With PBE, we obtain for infinite-layer CaCuO2 a volume per atom of 12.0 Å^3/atom.

With PBEsol, we obtain for CoNiSi4 (space group R-3m) a volume per atom of 12.7 Å^3/atom.

Calculations on HfSnPtSe6 (space group P3m1) (+2% uniaxial strain along [1-100]) with PBE+D3(BJ) yield a volume per atom of 23.5 Å^3/atom.

With MACE-MPA-0 (machine-learned potential), we obtain for Cd3MnAs2I2 (space group P3m1) (-1% uniaxial strain along [1-100]) a volume per atom of 33.8 Å^3/atom.

Experimentally, NiSb (P63/mmc) has a volume of 17.22 Å³/atom (diffraction). With PBEsol, we obtain for NiSb (space group F-43m) a volume per atom of 22.2 Å^3/atom.

With PET-OMAD-S (machine-learned potential), we obtain for ordered Cd0.5Zn0.5O (space group P3m1) (at 20 GPa) a volume per atom of 12.1 Å^3/atom.

With MACE-MPA-0 (machine-learned potential), we obtain for AuBiOSe (space group R3m) a volume per atom of 22.3 Å^3/atom.

With SevenNet-l3i5+D3(BJ) (machine-learned potential), we obtain for CdHg2Zn3O6 (space group Cm) a volume per atom of 14.5 Å^3/atom.

With GFN1-xTB (tight binding), we obtain for InGa3O6 (space group Cm) (at 3 GPa) a volume per atom of 12.1 Å^3/atom.

With PBE, we obtain for CoAg (space group R-3m) a volume per atom of 14.6 Å^3/atom.

In the lab, GdScO3 (Pnma) shows a volume of 12.47 Å³/atom (diffraction). With SevenNet-0 (machine-learned potential), we obtain for GdScO3 (space group P3m1) a volume per atom of 13.0 Å^3/atom.

Calculations on HfNiSb (space group Pnma) with PBE yield a volume per atom of 17.7 Å^3/atom.